First-principles data

At the HSE06 level, Ag2MoBr6 [R-3] shows a theoretical least direct gap of 0.39 eV. According to r2SCAN, Pd15ThY4 [P4/mmm, #123] has a density of 10.42 g/cm³, an energy above competing phases of 1 meV/atom, a cohesive energy of 5.11 eV/atom and a states at Fermi level of 0.24 per eV per atom. According to r2SCAN, Ag7K24SbF48 [P-1, #2] has a formation energy of -2.43 eV per atom. According to r2SCAN, RhFeO4 [Cmmm, #65] has a shear modulus of 84 GPa and a Young's modulus of 219 GPa. At the r2SCAN+rVV10 level, Rh3Te8 [R-3, #148] shows a formation energy of -0.41 eV per atom. At the r2SCAN level, NaHf4N5 [Immm] shows a density of 11.45 g/cm³, an energy above competing phases of 33 meV/atom, a cohesive energy of 6.78 eV/atom and a states at Fermi level of 0.16 per eV per atom. According to HSE06, perovskite strontium tantalum oxynitride [I4/mcm, #140] has a least vertical distance from the electrons' band to the next, near its edge, in HSE06, up to 5 eV of 0.02 eV. At the an optimally tuned hybrid (PBE-based) level, orthorhombic aluminum molybdate shows a tuned share of exact exchange at short range of 25.4 % and a spread of the Wannier function that it's tuned on of 1.03 Å². According to HSE06, W2AuTmO8 [P2/c, #13] has a density of 8.99 g/cm³ and an energy above competing phases of 148 meV/atom. According to r2SCAN, Ti5AuN4 [R-3m, #166] has a net magnetic moment of 0.00 μB per atom. According to r2SCAN, the (31-1) CoZr2Ge2 surface [C2/m, #12] has a surface energy of 1.74 J/m². At the RPA, on RPBE's structures level, the (100) surface of TaIr [Pmma] (sites: 1) shows an adsorption energy of H in the RPA of -0.61 eV. At the PBEsol level, PtSbTe [P213, #198] shows a bulk modulus of 107 GPa. At the r2SCAN level, Ni2B (dinickel boride) [I4/mcm, #140] shows a formation energy of -0.29 eV per atom. In experiments on Ni2B (I4/mcm), the formation enthalpy is -63.8 kJ/mol (tetragonal, 298 K). According to HSE06, Fe8NiLi16B7O32 [C2, #5] has a volume of 9.6 Å³ per atom. At the HSE06 level, Cu2SnSe2S [Cmc21] shows a theoretical least direct gap of 0.46 eV and a theoretical band gap with spin-orbit coupling of 0.44 eV. According to r2SCAN, corundum-type Ti2O3 [R-3c] has a volume of 10.3 Å³ per atom. Experiment gives it a volume of 10.53 Å³/atom (diffraction). According to r2SCAN, the (001) holmium aluminate perovskite surface has a surface energy of 1.89 J/m². At the r2SCAN level, Ni6La12O25 [C222, #21] shows a shear modulus of 67 GPa and a Young's modulus of 174 GPa. According to r2SCAN, the (010) monazite-type holmium phosphate surface has a surface energy of 0.72 J/m². According to HSE06+D3, Tm2S3 [Pnma] has a volume of 19.6 Å³ per atom. Experimentally, Tm2S3 (R-3c) has a volume of 24.11 Å³/atom (diffraction). According to r2SCAN+rVV10, Be2SnGeP4 [I-4] has a density of 3.73 g/cm³, an energy above competing phases of 12 meV/atom and a cohesive energy of 4.00 eV/atom. At the r2SCAN level, ordered ZnSn0.5Si0.5As2 [I-4, #82] shows a density of 5.14 g/cm³, an energy above competing phases of 7 meV/atom and a cohesive energy of 3.06 eV/atom. According to r2SCAN, InCdSbTe [R3m, #160] has an electronic permittivity by r2SCAN of 11.25. According to r2SCAN, Li2HfO3 (lithium hafnate) [C2/c, #15] has a density of 6.70 g/cm³, an energy above competing phases of -23 meV/atom and a cohesive energy of 6.01 eV/atom. As measured, Li2HfO3 (Cc) has a density of 6.54 g/cm³ (directly measured, not X-ray density). At the r2SCAN+rVV10 level, the (0001) surface of LuBi(BO3)2 [R-3] shows a surface energy of 0.91 J/m². According to r2SCAN, Sr3Al2O6 (tristrontium aluminate) [R-3, #148] has a volume of 15.4 Å³ per atom. According to HSE06, LaSrN2 [C2/m, #12] has a theoretical band gap of 0.11 eV. At the r2SCAN level, the (101) surface of Sc4Te3S2 [C2/m] shows a surface energy of 0.47 J/m². At the HSE06+D3 level, HgZrS2 [C2/m] shows a theoretical band gap of 0.00 eV. At the r2SCAN level, the (010) Ir2W surface [Pnma, #62] shows a work function of 5.21 eV. At the a hydrogen-like model (on r2SCAN+rVV10's band mass) level, Sr_Bi in Bi4As2Se3 [P-3m1, #164] (remark: a hydrogen-like estimate) shows a defect's acceptor level, above the valence-band top of 0.00 eV and a defect's deepest level, from the nearer band edge of 0.00 eV.